DFT results

Compound; Symmetry; Case; experiment; Theory; Remark; Result
lanthanum gallium selenide (LaGaSe2); P21, no. 4; -; -; DFT-PBEsol; -; min. optical phonon freq. at Γ (imag. as negative) 20.99 cm⁻¹
Ca-Ag-In compound CaAg2In; Fm-3m, no. 225; fixed YAg2In cell; -; AM05; -; computed electronic band gap 0.00 eV
Hf-Rh-Pd-Sn compound HfRhPdSn; F-43m, no. 216; -; -; DFT-r2SCAN; -; bulk modulus B0 178 GPa
Sr-Ag-Bi compound SrAgBi; P63mc, no. 186; -; SrAgBi (P63/mmc): volume = 29.10 Å³/atom (diffraction); GAM; doubtful: it relaxed to a cell whose proportions differ from the given one's by over 8%; mean atomic volume 32.4 A^3/atom
Ti-Cu-Al compound TiCuAl2; Imm2, no. 44; fixed CoCuAl2 cell; -; DFT-r2SCAN; -; computed electronic band gap 0.00 eV
strontium cadmium iodide (Sr2CdI6); P-31m, no. 162; under 3 GPa; -; rVV10; -; mean atomic volume 37.3 A^3/atom
rubidium sodium lithium hydride (Rb2NaLi3H6); C2, no. 5; -; -; PBEsol+D3(BJ); -; computed electronic band gap 2.70 eV
Nb-Ni-Rh-Al compound Nb2NiRh3Al6; I4mm, no. 107; -; -; DFT-PBEsol; -; E_f -0.74 eV per atom